formula & symmetry & system & lab value & method & remark & result \\
\hline
ZrTiSiGe & Pm & uniaxially strained by -1.6% along [010] & - & PBEsol & - & calculated bandgap 0.00 eV \\
TaAs & I41md & - & - & PBE & - & B$_{0}$ 176 GPa \\
YScBN$_{3}$ & Pm & - & - & PBE & - & electron effective mass 0.69 m0 \\
CuAlTi$_{2}$O$_{6}$ & R3 & biaxially strained by -0.75% in the (0001) plane & - & r2SCAN & doubtful & electron effective mass 3.13 m0 \\
CdHgSe2 & P3m1 & - & - & PBE & without LO-TO splitting & highest optical phonon frequency at Γ 169 cm^-1 \\
HfZrTi$_{2}$N$_{4}$ & Cmme & - & - & PW91 & doubtful: it includes the strain energy of another functional's geometry & total energy with respect to the I$\bar{4}$m2-ordered phase -5.437 meV atom⁻¹ \\
GeBiSbS4 & - & sheet & - & MS2 & doubtful & EA 5.15 eV \\
Y$_{3}$Ir$_{2}$Ga$_{2}$Sb$_{2}$ & C2/m & uniaxially strained by +1.5% along [001] & - & SevenNet-0 (machine-learned potential) & - & strain energy 0.911 meV atom⁻¹; σ$_{uniaxial}$ (tensile > 0) 0.906 GPa \\
LiZnAuSn & F$\bar{4}$3m & 6 GPa & - & PET-OMAD-S (machine-learned potential) & - & atomic volume 15.9 Å^3/atom \\
Ba$_{3}$GeSe$_{4}$ & Pm$\bar{3}$m & - & - & revPBE & - & calculated bandgap 0.90 eV \\
Pr$_{2}$FeS$_{4}$ & R$\bar{3}$m & - & - & PBE & - & atomic volume 25.9 Å^3/atom \\
Zn$_{2}$SSe & I2$_{1}$2$_{1}$2$_{1}$ & - & - & PBEsol & - & ρ 4.835 g cm⁻³; mean NN distance 2.353 angstrom; cell parameter a 5.498 angstrom; unit cell dimension b 5.498 angstrom; cell parameter along the c axis 21.97 angstrom \\
silicon(IV) oxide & P4$_{1}$2$_{1}$2 & 5 GPa & SiO2 (P41212) at ambient pressure: volume 14.36 Å³/atom (301 K, diffraction) & Vashishta (force field) & - & atomic volume 11.4 Å^3/atom \\
ZrSnO$_{4}$ & Cmmm & - & - & HSE06@PBE & - & calculated bandgap 4.04 eV \\
Sb$_{2}$RuFeO$_{6}$ & Pmm2 & - & - & PET-OMat-S (machine-learned potential) & doubtful: it relaxed to a cell whose proportions differ from the given one's by over 8% & atomic volume 14.4 Å^3/atom \\
cadmium selenite & Pnma & biaxially strained by +2.4% in the (010) plane & unstrained CdSeO3 (Pnma): volume 13.43 Å³/atom (298 K, diffraction) & PBE & - & atomic volume 14.9 Å^3/atom \\
MnCoPI & P3m1 & - & - & PET-OMat-S (machine-learned potential) & - & softest optical mode frequency at q = 0 (negative if unstable) 94.06 cm^-1 \\
Fe$_{2}$Mn & P$\bar{3}$m1 & - & - & PET-OMat-S (machine-learned potential) & not the ground state & softest optical mode frequency at q = 0 (negative if unstable) 104.9 cm^-1 \\
SnPbSe2 & P4/mmm & - & - & MACE-MPA-0 (machine-learned potential) & - & formation energy -0.50 eV/atom \\
GeBiSbTe₄ & R3m, rhombohedral & - & - & rev-vdW-DF2 & - & atomic volume 31.9 Å^3/atom \\
MgMn$_{6}$Sn$_{6}$ & P6/mmm & magnetic ordering: ferromagnetic & MgMn6Sn6 (P6/mmm): ordered moment 2.29 μB (single crystal, for Mn, 5 K, single-crystal neutron diffraction) & PBE & - & average DOS within approximately ±0.4 eV of the Fermi level 0.607 states/eV per atom; spin polarization ratio near the Fermi energy -29.31 %; largest atomic spin magnetic moment 2.452 Bohr magnetons \\
stannic selenide & - & 2D form & - & PBEsol & - & EA 5.25 eV \\
SnPb$_{2}$SiGe$_{4}$ & Amm2 & (010)-plane biaxial strain: +1.5%, cell clamped out of plane & - & PBE & - & strain energy 4.249 meV atom⁻¹; mean biaxial stress (tension positive) 1.478 GPa \\
Rb$_{4}$GaVF$_{12}$ & P$\bar{3}$m1 & - & - & PBE & doubtful: it includes the strain energy of another functional's geometry & formation energy -2.78 eV/atom \\